Computed values

According to MACE-MPA-0 (machine-learned potential), Th4Si3GeSe4 (C2/m) has a volume per atom of 23.6 Å³ per atom.
According to HSEsol+SOC, IrPSe (P2_13) has an electron band mass of 0.52 mₑ.
At the DFT-PBEsol level, BaSrNF (R3m) shows a volume per atom of 20.2 Å³ per atom.
According to DFT (r2SCAN), ordered PtSn0.25Si0.75S (P1) has an electron band mass of 0.26 mₑ.
At the DFT (r2SCAN) level, ordered In0.25Al0.75P0.5As0.5 (P3m1) shows a heat of formation of -0.58 eV per atom.
According to RPA@r2SCAN, TiRu2Ni (P4/mmm) has a heat of formation of -0.27 eV per atom.
According to DFT (r2SCAN), YTiRu2 (P4/mmm) has an intrinsic resistivity at 300 K of 5.6 micro-ohm cm.
At the HSE06+D3(BJ) level, BiGaTe3 (Cmc2_1) (remark: doubtful) shows an electron band mass of 0.29 mₑ.
In experiments on CoS (P63/mmc), the volume is 12.66 Å³/atom (diffraction). According to rev-vdW-DF2, CoS (F-43m) has a volume per atom of 15.1 Å³ per atom.
At the PET-OMAD-S (machine-learned potential) level, HfIr2In (Fm-3m) shows a volume per atom of 16.8 Å³ per atom.
At the PET-OMat-S (machine-learned potential) level, TiSiC2 (R3m) (+1% uniaxial deformation along [0001]) shows a volume per atom of 12.0 Å³ per atom.
According to MACE-MPA-0 (machine-learned potential), Ir3Zn (P4/mmm) has a lowest zone-center optical phonon frequency (negative if imaginary) of 88.57 cm-1.
According to hybrid DFT (HSE06), HfPdCuIn (F-43m) (+1.5% (110) biaxial strain) has a lowest zone-center optical phonon frequency (negative if imaginary) of 99.30 cm-1.
At the HSE12s level, CuSn2GaO4 (C2/m) (+1% uniaxial deformation along [001]) shows a volume per atom of 14.3 Å³ per atom.
At the MACE-MPA-0 (machine-learned potential) level, IrRhZnGa (F-43m) (-1.5% (110) biaxial strain) shows a lowest zone-center optical phonon frequency (negative if imaginary) of 157.6 cm-1.
According to DFT-PBEsol, ZrIr2Ga (I4/mmm) (lattice fixed to that of TiIr2Ga) has a lowest zone-center optical phonon frequency (negative if imaginary) of 152.2 cm-1, an ab-plane electron-phonon resistivity at room temperature of 31.73 micro-ohm cm, a c-axis resistivity due to electron-phonon scattering at room temperature of 3.569 micro-ohm cm, an electron-phonon coupling strength λ of 0.213 and a 300 K electron mean free path of 18.45 nm.
According to DFT (r2SCAN), Au2CrO2 (P-3m1) has a net spin moment of 0.54 μB/atom.
At the DFT-PBEsol level, spinel MgAl2Se4 shows an electron band mass of 0.36 mₑ.
At the DFT-PBEsol level, Ba2CaSeO6 (Fm-3m) shows a calculated energy gap of 2.44 eV.
At the DFT (r2SCAN) level, ZrPbTe (P4/nmm) shows a density of states N(E) averaged over approximately E_F ± 0.2 eV of 0.282 states/eV per atom.
At the DFT-PBEsol level, NaZn2AlS4 (I-42m) shows an electron band mass of 0.22 mₑ.
At the PET-OMat-S (machine-learned potential) level, MnAlSi (I4/mmm) (lattice fixed to that of MnGaSi) shows a lowest zone-center optical phonon frequency (negative if imaginary) of 118.0 cm-1.
At the MACE-MPA-0 (machine-learned potential) level, ordered Nb2In0.5Ga0.5 (C2/m) shows a lowest zone-center optical phonon frequency (negative if imaginary) of 88.49 cm-1.
In experiments on Y3GaO6 (Cmc21) at ambient pressure, the band gap is 5.49 eV (powder, UV-visible absorption). According to DD-r2SCANH+SOC, Y3GaO6 (Cmc2_1) (external pressure of 4 GPa) has a calculated energy gap of 6.77 eV.
According to DFT (r2SCAN), Sr4Te3 (R-3m) (+2% uniaxial strain along [11-20], other dimensions held) has an energy difference ΔE with respect to the unstrained lattice of 2.341 meV/atom and a uniaxial stress (tension positive) of 0.896 GPa.
According to r2SCAN+D4, BaMg2As2O8 (R-3) (at 4.5 GPa) has a lowest zone-center optical phonon frequency (negative if imaginary) of 107.5 cm-1, an average ε_∞ of 3.108, a direction-averaged n(0) of 1.763 and an optical anisotropy Δn (n_e − n_o) of -0.020.
According to r2SCAN+SOC, Mg3TaNb2N6 (C2/m) has a heat of formation of -1.24 eV per atom.
According to r2SCAN+D4, PNO (I2_12_12_1) has a volume per atom of 12.2 Å³ per atom.
At the HSEsol level, La3AuN3 (P4/mmm) shows a calculated energy gap of 0.00 eV.
At the LAK level, NaCaAt3 (P6_3/mmc) (external pressure of 3 GPa) shows a calculated energy gap of 1.85 eV.
At the TM level, ordered In0.6Ga0.2Al0.2P (Cm) shows a calculated E_g^dir of 1.407 eV.
According to DFT-PBEsol, NbRhAl2 (P4/mmm) (remark: doubtful) has a mean carrier speed at the Fermi energy of 4.851 10⁵ m/s.